At the Boltzmann equation in r2SCAN level, delafossite AlAuO₂ in No. 166 (temperature: 300) shows an average κL at 300 K (BTE, r2SCAN) of 38.81 W m-1 K-1, a smallest eigenvalue of the κL tensor at 300 K (r2SCAN-BTE) of 35.21 W m-1 K-1, a κL,max/κL,min at 300 K (r2SCAN, BTE) of 1.15, a mean phonon Γ/ω at 300 K (r2SCAN BTE) of 0.79 % and a fraction of the phonon thermal conductivity carried by interband tunneling at 300 K (r2SCAN BTE) of 0.39 %.

At the Boltzmann equation in r2SCAN level, tetragonal ZnAg₂GeTe₄ in No. 82 (temperature: 300) shows an average κL at 300 K (BTE, r2SCAN) of 1.47 W m-1 K-1, a smallest eigenvalue of the κL tensor at 300 K (r2SCAN-BTE) of 1.47 W m-1 K-1, a κL,max/κL,min at 300 K (r2SCAN, BTE) of 1.00, a mean phonon Γ/ω at 300 K (r2SCAN BTE) of 3.78 % and a fraction of the phonon thermal conductivity carried by interband tunneling at 300 K (r2SCAN BTE) of 5.68 %.

According to Boltzmann equation in r2SCAN, NbO2 in P21/c (temperature: 300) has an average κL at 300 K (BTE, r2SCAN) of 9.19 W m-1 K-1, a smallest eigenvalue of the κL tensor at 300 K (r2SCAN-BTE) of 7.94 W m-1 K-1, a κL,max/κL,min at 300 K (r2SCAN, BTE) of 1.41, a mean phonon Γ/ω at 300 K (r2SCAN BTE) of 1.87 % and a fraction of the phonon thermal conductivity carried by interband tunneling at 300 K (r2SCAN BTE) of 4.86 %. Experimentally, NbO2 (I41/a) has a thermal conductivity of 2.9 W/(m K) (film, 52 nm, along c, 295 K, time-domain thermoreflectance).

According to Boltzmann equation in r2SCAN, orthorhombic GaRa₃N₃ in No. 62 (temperature: 300) has an average κL at 300 K (BTE, r2SCAN) of 0.86 W m-1 K-1, a smallest eigenvalue of the κL tensor at 300 K (r2SCAN-BTE) of 0.59 W m-1 K-1, a κL,max/κL,min at 300 K (r2SCAN, BTE) of 1.98, a mean phonon Γ/ω at 300 K (r2SCAN BTE) of 6.06 % and a fraction of the phonon thermal conductivity carried by interband tunneling at 300 K (r2SCAN BTE) of 27.86 %.

According to Boltzmann equation in r2SCAN, cubic magnesium orthosilicate (Mg₂SiO₄) in No. 227 (temperature: 300) has an average κL at 300 K (BTE, r2SCAN) of 33.36 W m-1 K-1, a smallest eigenvalue of the κL tensor at 300 K (r2SCAN-BTE) of 33.36 W m-1 K-1, a κL,max/κL,min at 300 K (r2SCAN, BTE) of 1.00, a mean phonon Γ/ω at 300 K (r2SCAN BTE) of 0.79 % and a fraction of the phonon thermal conductivity carried by interband tunneling at 300 K (r2SCAN BTE) of 1.94 %. In experiments on Mg2SiO4 (forsterite, Pnma), the thermal conductivity is 3.35 W/(m K) (298 K, substrate ceramic).

At the Boltzmann equation in r2SCAN+rVV10 level, Rb2Mn3S4 in Ibam (temperature: 300) (remark: without scattering by spins) shows an average κL at 300 K (BTE, r2SCAN) of 1.88 W m-1 K-1, a smallest eigenvalue of the κL tensor at 300 K (r2SCAN-BTE) of 1.47 W m-1 K-1 and a κL,max/κL,min at 300 K (r2SCAN, BTE) of 1.50.

At the Boltzmann equation in r2SCAN+rVV10 level, NaMgSb in P4/nmm (temperature: 300) shows an average κL at 300 K (BTE, r2SCAN) of 2.77 W m-1 K-1, a smallest eigenvalue of the κL tensor at 300 K (r2SCAN-BTE) of 1.86 W m-1 K-1, a κL,max/κL,min at 300 K (r2SCAN, BTE) of 1.73, a mean phonon Γ/ω at 300 K (r2SCAN BTE) of 3.13 % and a fraction of the phonon thermal conductivity carried by interband tunneling at 300 K (r2SCAN BTE) of 3.26 %.

At the Boltzmann equation in r2SCAN level, rhombohedral Nb₃HfO₆ in No. 148 (temperature: 300) shows an average κL at 300 K (BTE, r2SCAN) of 13.98 W m-1 K-1, a smallest eigenvalue of the κL tensor at 300 K (r2SCAN-BTE) of 13.39 W m-1 K-1, a κL,max/κL,min at 300 K (r2SCAN, BTE) of 1.13, a mean phonon Γ/ω at 300 K (r2SCAN BTE) of 0.89 % and a fraction of the phonon thermal conductivity carried by interband tunneling at 300 K (r2SCAN BTE) of 1.63 %.

According to Boltzmann equation in r2SCAN+rVV10, tetragonal In₂MgGeN₄ in No. 82 (temperature: 300, grain: 20) has an average κL at 300 K (BTE, r2SCAN) of 45.77 W m-1 K-1, a smallest eigenvalue of the κL tensor at 300 K (r2SCAN-BTE) of 43.48 W m-1 K-1, a κL,max/κL,min at 300 K (r2SCAN, BTE) of 1.08, a mean phonon Γ/ω at 300 K (r2SCAN BTE) of 0.39 %, a fraction of the phonon thermal conductivity carried by interband tunneling at 300 K (r2SCAN BTE) of 0.13 % and an orientationally averaged lattice contribution to the thermal conductivity for a crystallite size of 20 nm at 300 K (vdW-corrected r2SCAN) of 5.6 W m-1 K-1.

At the Boltzmann equation in r2SCAN+rVV10 level, rhombohedral SnSb₂Te₄ in No. 166 (temperature: 300) shows an average κL at 300 K (BTE, r2SCAN) of 1.19 W m-1 K-1, a mean phonon Γ/ω at 300 K (r2SCAN BTE) of 3.81 % and a fraction of the phonon thermal conductivity carried by interband tunneling at 300 K (r2SCAN BTE) of 19.62 %. In the lab, it shows a thermal conductivity of 0.56 W/(m K) (320 K, less the electrons' part).

At the Boltzmann equation in r2SCAN level, rhombohedral Ta₄Pb₃O₁₃ in No. 160 (temperature: 300) shows an average κL at 300 K (BTE, r2SCAN) of 1.94 W m-1 K-1, a smallest eigenvalue of the κL tensor at 300 K (r2SCAN-BTE) of 1.70 W m-1 K-1, a κL,max/κL,min at 300 K (r2SCAN, BTE) of 1.21, a mean fractional phonon linewidth ⟨Γ/ω⟩ at T = 300 K from r²SCAN of 4.0 % and a fraction of the phonon thermal conductivity carried by interband tunneling at 300 K (r2SCAN BTE) of 31.96 %.

At the Boltzmann equation in r2SCAN+rVV10 level, orthorhombic Be₃TeS₂ in No. 36 (temperature: 300) shows an average κL at 300 K (BTE, r2SCAN) of 31.50 W m-1 K-1, a minimum over directions of the lattice thermal conductivity (LTC) at 300 K using r²SCAN with a dispersion correction of 28.2 W m-1 K-1, a κL,max/κL,min at 300 K (r2SCAN, BTE) of 1.27, a mean phonon Γ/ω at 300 K (r2SCAN BTE) of 0.37 % and a fraction of the phonon thermal conductivity carried by interband tunneling at 300 K (r2SCAN BTE) of 0.36 %.

According to Boltzmann equation in r2SCAN+rVV10, 2H-tungsten ditelluride (temperature: 300) has an average κL at 300 K (BTE, r2SCAN) of 18.21 W m-1 K-1, a smallest eigenvalue of the κL tensor at 300 K (r2SCAN-BTE) of 2.33 W m-1 K-1, a κL,max/κL,min at 300 K (r2SCAN, BTE) of 11.21, a mean phonon Γ/ω at 300 K (r2SCAN BTE) of 0.33 % and a fraction of the phonon thermal conductivity carried by interband tunneling at 300 K (r2SCAN BTE) of 0.15 %.

According to Boltzmann equation in r2SCAN, monoclinic GaZnCsTe₃ in No. 15 (temperature: 300) has an average κL at 300 K (BTE, r2SCAN) of 0.58 W m-1 K-1, a smallest eigenvalue of the κL tensor at 300 K (r2SCAN-BTE) of 0.25 W m-1 K-1, a κL,max/κL,min at 300 K (r2SCAN, BTE) of 2.99, a mean fractional phonon linewidth ⟨Γ/ω⟩ at T = 300 K from r²SCAN of 2.9 % and a wave-like tunneling fraction of the lattice thermal conductivity at 300 K calculated with r2SCAN of 26 %.

At the Boltzmann equation in r2SCAN level, tetragonal SnBaGeSbAs in No. 77 (temperature: 300) shows an average κL at 300 K (BTE, r2SCAN) of 0.45 W m-1 K-1, a smallest eigenvalue of the κL tensor at 300 K (r2SCAN-BTE) of 0.43 W m-1 K-1, a κL,max/κL,min at 300 K (r2SCAN, BTE) of 1.09, a mean phonon Γ/ω at 300 K (r2SCAN BTE) of 3.02 % and a fraction of the phonon thermal conductivity carried by interband tunneling at 300 K (r2SCAN BTE) of 28.54 %.

At the Boltzmann equation in r2SCAN level, monoclinic CrAlP₂O₂N₄ in No. 8 (temperature: 300, grain: 20) (remark: without scattering by spins) shows an average κL at 300 K (BTE, r2SCAN) of 64.48 W m-1 K-1, a smallest eigenvalue of the κL tensor at 300 K (r2SCAN-BTE) of 39.47 W m-1 K-1, a κL,max/κL,min at 300 K (r2SCAN, BTE) of 2.30 and a mean phonon thermal conductivity κph at 300 K and 20 nm grain size calculated with the r2SCAN functional of 13.5 W m-1 K-1.